Computed values

[r2SCAN] Mg-Y-Cu-Au compound Mg3Y2CuAu in C2, No. 5, C2 order: volume = 23.2 Å³/atom
[PET-OMAD-S (machine-learned potential)] Sn2BiSbSe5 in Cmc21: volume = 28.1 Å³/atom
[PBEsol] manganese tin selenide (Mn3Sn2Se2) in R-3m, No. 166, spins alternating (0001) planes: volume = 16.9 Å³/atom
[r2SCAN] Fe7Cr6 in R-3m (remark: doubtful): volume = 12.9 Å³/atom
[PBEsol] Ta2MoWSi2C6 in Cm, -1.2% biaxial strain in the (001) plane: volume = 12.1 Å³/atom
[HSE06+D3] PtS3Se3Sn2 in P3m1, No. 156, at 4.5 GPa: volume = 20.6 Å³/atom
[r2SCAN+D3(BJ)] C4H4S2 in P21: volume = 13.9 Å³/atom
[r2SCAN] B1 AsIn, at 1 GPa: volume = 22.7 Å³/atom [experiment: AsIn (F-43m) at ambient pressure: volume 27.79 Å³/atom (diffraction)]